DFT results

Formula	Space group	System	Theory	Remark	Volume per atom [Å³/atom]	expt.
La2CoCuC	P4/mmm, No. 123	-	HSE06 hybrid DFT	-	20.2	-
Zr2TiSb	P4/mmm, No. 123	-	SevenNet-l3i5 (machine-learned potential)	-	20.9	-
TaNi2	Fd-3m, No. 227	-	DFT (PBEsol)	-	12.5	TaNi2 (I4/mmm): volume 13.11 Å³/atom (diffraction)
Ag2Al2S2TeSe	P1, No. 1	-	r2SCAN meta-GGA	-	24.2	-
CaAlNbIr2	I-4m2, No. 119	-	revTPSS	-	19.1	-
Sr2Al2O5	C2/m, No. 12	-	r2SCAN meta-GGA	-	12.7	-
ScLaPt2Al2	P-3m1	at 12 GPa	r2SCAN meta-GGA	-	18.3	-
vanadium monosulfide (VS)	Pnma, No. 62	-1% biaxial strain in the (001) plane	vdW-DF2	-	15.0	unstrained VS (Pnma): volume 14.11 Å³/atom (diffraction)
zinc tin arsenide (ZnSnAs2)	R3m, No. 160	-	HSE06 hybrid DFT	-	25.5	ZnSnAs2 (I-42d): volume 25.04 Å³/atom (diffraction)
MgLaAuP2	P3m1, No. 156	-	DFT-LDA	-	20.7	-
TlSbF4	C2	-	vdW-DF3-opt2	doubtful: it relaxed to a cell whose proportions differ from the given one's by over 8%	19.3	TlSbF4 (P21/c): volume 18.04 Å³/atom (diffraction)
LaBiRuAlO6	R3, No. 146	at 12 GPa	DFT (PBEsol)	-	10.8	-
Sr2H4SeS3	Cm	-	HSE06+D3(BJ)	-	21.4	-
SrAgGa2Sn	Imm2, No. 44	-	r2SCAN meta-GGA	-	23.3	-
Ag3TaS3Se	R3m, No. 160	-	rMS-RPBEl	-	29.0	-
Sr3MgIn2	P4/mmm	-	SG4	-	33.4	-
MgCu2SiSeTe3	Cm, No. 8	-	BLYP	-	28.7	-
MgYScAl	F-43m, No. 216	-	OFR2	-	22.3	-
c-zirconium(IV) nitride	-	-1% biaxial strain in the (001) plane	r2SCAN+SOC	-	11.0	unstrained Zr3N4 (I-43d): volume 10.94 Å³/atom (diffraction)
TiPd2	I4/mmm, No. 139	+2% uniaxial strain along [100]	PET-OMAD-S (machine-learned potential)	-	14.9	-
CdAsS2Br	C2/m, No. 12	-	r2SCAN+D4	-	23.5	-
Pb2HfGeN4	Cm, No. 8	-	SevenNet-0 (machine-learned potential)	-	16.8	-
Ti2Co3Al	R-3m	-	r2SCAN meta-GGA	-	12.6	-
orthorhombic lanthanum scandate	-	+1.6% biaxial strain in the (001) plane	DFT (PBEsol)	-	13.3	unstrained LaScO3 (Pnma): volume 13.31 Å³/atom (diffraction)